We ran MACE-MPA-0 (machine-learned potential) on AgBi (Fm-3m) and found that its volume per atom is 26.6 Å³/atom.
When InAlO3 (C2/m) is calculated with SevenNet-0+D3(BJ) (machine-learned potential), the volume per atom is 11.1 Å³/atom.
We ran MEAM (force field) on tetragonal Co₁₅Al₄ (P4/mmm, no. 123) ((001)-plane biaxial strain: -1%) and found that its volume per atom is 11.9 Å³/atom.
When monoclinic Ca₂InVO₆ (C2/m, no. 12) is calculated with PBE+U, the volume per atom is 12.3 Å³/atom.
We ran SevenNet-l3i5 (machine-learned potential) on LaMnSi2 (Cmcm) (+2.4% biaxial strain in the (100) plane) and found that its volume per atom is 19.1 Å³/atom. In experiments on unstrained LaMnSi2 (Cmcm), the volume is 18.86 Å³/atom (293 K, diffraction).
When orthorhombic ZrTi₂N₃ (Cmmm, no. 65) is calculated with PBEsol, the volume per atom is 10.3 Å³/atom.
We ran LDA on orthorhombic P (phosphorus) (Cmce, no. 64) ((010)-plane biaxial strain: -0.5%) and found that its volume per atom is 16.8 Å³/atom. Measurements on unstrained P (Cmce) find a volume of 19.03 Å³/atom (293 K, diffraction).
When rhombohedral B₂CS (R3m, no. 160) ((11-20)-plane biaxial strain: -1.2%) is calculated with PBEsol, the volume per atom is 8.7 Å³/atom.